Simulation summary

Task: estimate the GW (G0W0 from r2SCAN) result for CdZrSeO6 in P312 (on the lattice of CdTiSeO6).
Answer: calculated minimum direct energy gap 4.136 eV

Q: What does DFT (LDA) give for MnRh2Al3 in P4/mmm (-0.75% biaxial strain in the (001) plane)?
A: The atomic volume is 12.4 A^3/atom.

Q: What does DFT (PBEsol) give for tetragonal triiron silicide in No. 139?
A: The density of states within about 0.4 eV of the Fermi energy is 0.922 states/eV per atom, the spin polarisation near the Fermi level is 19.25 %, the ω_max(Γ) of the simulation cell is 368.7 cm^-1 and the maximum site-projected spin moment is 2.490 μB.
When Fe3Si (Fm-3m) is measured, the ordered moment is 2.4 μB (for Fe).

Q: What does PET-MAD-S 1.6 (machine-learned potential) give for orthorhombic ordered Mg₀.₅Zn₀.₅S₀.₂₅Te₀.₇₅ in No. 25 (+1% uniaxial strain along [100])?
A: The strain energy Es is 0.497 meV/atom and the σ (uniaxial, tension positive) is 0.548 GPa.